Calculated properties

[PET-OMat-S (machine-learned potential)] ZrNb₂SiO₈ (Pmm2, orthorhombic): V/N = 10.9 Å3/atom
[DFT (PBEsol)] Ti4Nb3Al9 (P4/mmm): V/N = 15.9 Å3/atom
[PET-OMAD-S (machine-learned potential)] In2Sc3N5 (Immm): enthalpy of formation = -1.16 eV per atom
[DFT (PBEsol)] AlTlNi₆N₂ (P4/mmm, tetragonal), +0.75% biaxial strain in the (001) plane: V/N = 11.0 Å3/atom
[DFT (PBE)] HAlO₂ (Pa3̄, cubic), +0.8% uniaxial strain along [001]: electron effective mass = 0.37 m_0
[DFT (PBE)] ordered AlAs₀.₅Sb₀.₅ (P4̄m2, tetragonal), -2% uniaxial strain along [110]: strain energy per atom = 2.120 meV per atom, σ_uniaxial (tensile > 0) = -1.236 GPa
[hybrid DFT (HSE06)] Ti₂BiLiO₆ (R3, rhombohedral), +2% biaxial strain in the (0001) plane, other dimensions held: calculated minimum vertical band gap = 4.222 eV
[LAK] ordered NiGe₀.₅Si₀.₅ (Pmc2₁, orthorhombic), +2.25% shear strain between [010] and [001]: DOS within ~0.2 eV of EF = 0.285 states/eV per atom
[DFT (PBEsol)] Al₂CoRu (I4/mmm, tetragonal): V/N = 12.3 Å3/atom
[PET-OMat-S+D3(BJ) (machine-learned potential)] SnPtS4 (P2/m): V/N = 19.8 Å3/atom
[DFT (PBEsol)] chalcopyrite CuInSe2 (I-42d): V/N = 24.0 Å3/atom; vs measured: volume 24.30 Å³/atom (293 K, diffraction)
[revPBE] TiAl (R-3m): V/N = 17.1 Å3/atom